Simulation summary

## C10H24N2NiO6 in C2, at 1 GPa
HISS results
calculated band gap E_g: 6.64 eV

## FeMoSe4 in P2/c
DFT (PBEsol) results
calculated band gap E_g: 0.00 eV

## TiRh2Al in Fm-3m
HSE06 hybrid DFT results
calculated band gap E_g: 0.00 eV

## Fe8Ag in I4/mmm, no spin
BEEF-vdW results
calculated band gap E_g: 0.00 eV

## Ag2GeS3 in Cmc21, +2.4% biaxial strain in the (100) plane
mTASK results
calculated band gap E_g: 1.43 eV
expt.: Ag2GeS3 (Cmc21): optical gap 2.04 eV (extrapolated as for an indirect gap, at an unstated temperature, by diffuse reflectance, on a polycrystalline sample)

## β-Zn2V2O7
LDA (VWN) results
calculated band gap E_g: 2.34 eV

## Ba3RhC3N3 in P63/m, at 2 GPa
HSE06 hybrid DFT results
calculated band gap E_g: 1.01 eV

## BaSb4O6 in P4/mmm, on the lattice of BaV4O6
revTPSS results
calculated band gap E_g: 0.00 eV

## Fe3Ir13 in Amm2
r²SCAN+rVV10 results
calculated band gap E_g: 0.00 eV

## In3GaSe3S in Cm, -2% biaxial strain in the (100) plane
HSE06+D3 results
calculated band gap E_g: 1.91 eV

## C6F8O4 in P-1, +3% uniaxial strain along [100], other dimensions held
B3PW91 results
calculated band gap E_g: 4.82 eV

## CdMoN2 in P63mc, -0.5% uniaxial strain along [0001]
HSE06 hybrid DFT results
calculated band gap E_g: 0.00 eV